C3H2F3N3S (P21/c): calculated and measured properties

### Volume
| source | value | notes |
|---|---|---|
| experiment | 12.71 Å³/atom | 120 K, diffraction |
| r2SCAN+rVV10 | 11.98 Å³/atom | calculated |